DFT results

Task: estimate the DFT-r2SCAN result for CaNiRhGa2 (I-4m2).
Answer: volume 17.3 Å³/atom

Task: estimate the DFT-r2SCAN result for Co2ZnGa5 (P42/m).
Answer: volume 15.2 Å³/atom

Q: What does DFT-r2SCAN give for Sr2Pd5P2 (P4/mmm)?
A: The volume is 17.9 Å³/atom.

Task: estimate the r2SCAN+rVV10 result for Ag2TaSe4 (P-42m).
Answer: volume 28.3 Å³/atom

Task: estimate the DFT-r2SCAN result for Rh4Pt5Cu (P4/mmm).
Answer: volume 14.4 Å³/atom

Q: What does DFT-r2SCAN give for Mo3Ru2N (P4132)?
A: The volume is 13.1 Å³/atom.

Task: estimate the r2SCAN+rVV10 result for C6H3I3 (P212121).
Answer: volume 18.3 Å³/atom
Experiment gives it a volume of 18.62 Å³/atom (161 K, diffraction).

Q: What does DFT-r2SCAN give for MgZrRuIr (F-43m)?
A: The volume is 16.1 Å³/atom.

Q: What does r2SCAN+U give for RbAgNpBr6 (P-31c)?
A: The volume is 39.1 Å³/atom.

Q: What does DFT-r2SCAN give for CuAmOSe (P4/nmm)?
A: The volume is 17.2 Å³/atom.

Q: What does DFT-r2SCAN give for Ti3FeCo2 (P4/mmm)?
A: The volume is 13.3 Å³/atom.

Q: What does r2SCAN+rVV10 give for C15H20N2O (Cc)?
A: The volume is 8.4 Å³/atom.

Q: What does r2SCAN+U give for LuNiO3 (Imma)?
A: The volume is 10.4 Å³/atom.
Experimentally, LuNiO3 (P21/c) has a volume of 10.31 Å³/atom (diffraction).

Q: What does DFT-r2SCAN give for VRh8Ga2 (C2/m)?
A: The volume is 13.7 Å³/atom.

Q: What does r2SCAN+rVV10 give for Ba2NiIn (Cm)?
A: The volume is 38.9 Å³/atom.

Task: estimate the DFT-r2SCAN result for BaCeNi2As2 (P-3m1).
Answer: volume 21.3 Å³/atom

Task: estimate the r2SCAN+rVV10 result for Na3TlPu2Se6 (C2/m).
Answer: volume 26.7 Å³/atom

Task: estimate the DFT-r2SCAN result for Ti2VRu3 (P4/mmm).
Answer: volume 14.1 Å³/atom

Task: estimate the DFT-r2SCAN result for Fr3NdSb2O6 (P-3m1).
Answer: volume 24.1 Å³/atom

Q: What does r2SCAN+rVV10 give for Cs2NbCl6 (Fm-3m)?
A: The volume is 29.7 Å³/atom.

Q: What does r2SCAN+rVV10 give for K2ZrI4Cl2 (C2/m)?
A: The volume is 36.0 Å³/atom.

Q: What does DFT-r2SCAN give for NbMnSi (Pnma)?
A: The volume is 14.1 Å³/atom.
In the lab, NbMnSi (P-62m) shows a volume of 14.07 Å³/atom (diffraction).

Task: estimate the DFT-r2SCAN result for Pt5Zn4Ga (P4/mmm).
Answer: volume 14.3 Å³/atom

Q: What does r2SCAN+rVV10 give for K6Te2Se (Immm)?
A: The volume is 42.0 Å³/atom.

Task: estimate the DFT-r2SCAN result for Y2Co3Sn5 (Cmc21).
Answer: volume 19.7 Å³/atom

Q: What does r2SCAN+U give for Tl3NpCl6 (P21/c)?
A: The volume is 33.3 Å³/atom.

Q: What does DFT-r2SCAN give for ZnSiF6 (P-31c)?
A: The volume is 10.7 Å³/atom.

Task: estimate the r2SCAN+rVV10 result for Tl2OsBr4F2 (C2/m).
Answer: volume 25.3 Å³/atom

Q: What does DFT-r2SCAN give for La3NiAu3 (Imm2)?
A: The volume is 25.4 Å³/atom.

Q: What does DFT-r2SCAN give for Nb14WSb (Cmmm)?
A: The volume is 18.0 Å³/atom.

Q: What does r2SCAN+rVV10 give for LiTlPm2S4 (Cmcm)?
A: The volume is 24.8 Å³/atom.

Task: estimate the r2SCAN+rVV10 result for La4BiSbSe2 (P2/m).
Answer: volume 31.8 Å³/atom